| Formula | Symmetry | Case | Functional | B_0 [GPa] | experimental value |
|---|---|---|---|---|---|
| Al5O6(BO3) | Cmc21 | - | DFT (r2SCAN) | 174 | bulk modulus = 148 GPa (ceramic, 99% dense) |
| GeIn4Se4 | Pa-3 | - | r2SCAN+rVV10 | 33 | - |
| Mg3N4Pa | P2/c | - | DFT (r2SCAN) | 143 | - |
| Pt5Ag6 | C2/m | - | DFT (r2SCAN) | 161 | - |
| HNSc2 | P3m1 | - | DFT (r2SCAN) | 128 | - |
| Sr2Pt2Si | C2/c | - | r2SCAN+rVV10 | 77 | - |
| Hg3SbSr4 | I4/mmm | - | DFT (r2SCAN) | 34 | - |
| Tb2Tl | Pmmn | - | DFT (r2SCAN) | 58 | - |
| BiNi2Sc4Zr | I4/mcm | - | DFT (r2SCAN) | 71 | - |
| Y10CoAl3 | P63/mmc | - | r2SCAN+rVV10 | 51 | - |
| bcc vanadium | - | treated as non-magnetic | DFT (r2SCAN) | 194 | V (Im-3m): bulk modulus = 160 GPa (298 K) |
| Sn5Te6 | R-3m | - | r2SCAN+rVV10 | 37 | - |
| GeNV3 | Cmcm | - | DFT (PBEsol) | 216 | - |
| Fe3Pt4Al | P4/mmm | - | DFT (r2SCAN) | 214 | - |
| CaLaN4 | C2 | - | DFT (r2SCAN) | 84 | - |
| Ba3In4Ir4 | I-43m | - | DFT (r2SCAN) | 83 | - |
| cesium manganese chloride | R-3m | - | r2SCAN+U+rVV10 | 25 | - |
| RbCdBr3 | Pnma | - | DFT (r2SCAN) | 19 | - |
| LaIr2P | Cmcm | - | DFT (r2SCAN) | 180 | - |
| SSeSi | P21/c | - | r2SCAN+rVV10 | 19 | - |
| C20F28MgN2 | P-1 | - | r2SCAN+rVV10 | 15 | - |
| Pd5PtSi | P4/mmm | - | DFT (r2SCAN) | 192 | - |
| Al4Tb | Imma | - | DFT (r2SCAN) | 83 | - |
| AgIn3Mg6 | P21/m | - | DFT (r2SCAN) | 48 | - |
| Ga3Th2Zn | Fmmm | - | DFT (r2SCAN) | 99 | - |
| B3Pd7 | P63mc | - | DFT (r2SCAN) | 188 | - |
| Pt3In7 | Im-3m | - | DFT (PBEsol) | 105 | - |
| CaHf3N4 | I4/mmm | - | r2SCAN+rVV10 | 245 | - |
| Hg4SSeTe2 | I-4 | - | r2SCAN+rVV10 | 46 | - |
| bismuth disulfide | C2/m | - | r2SCAN+D4 | 35 | bulk modulus = 35.5 GPa (monoclinic high-pressure phase, powder XRD in diamond anvil cell) |
| CFe6Zn2 | Fm-3m | - | DFT (r2SCAN) | 162 | - |
| CoNiZr2 | Amm2 | - | DFT (r2SCAN) | 138 | - |